We ran a hybrid's calculation of manganese's light (HSE06 ΔSCF on r2SCAN+U's structure, scaled to measurement) on low-pressure magnesium boronitride and found that its Eem(Mn²⁺) is 2.064 eV.
We ran r2SCANh on Bi₃ScSi₆O₁₈ (P3) and found that its atomic volume is 13 Å³/atom.
We ran DFT (r2SCAN) on the (010) surface of HoNiGa4 (Cmcm) (no spin) and found that its work function Φ is 4.3 eV.
When BeAl₂SiN₄(010) (Pc) is calculated with r2SCAN+rVV10, the surface energy per unit area is 2.1 J m-2.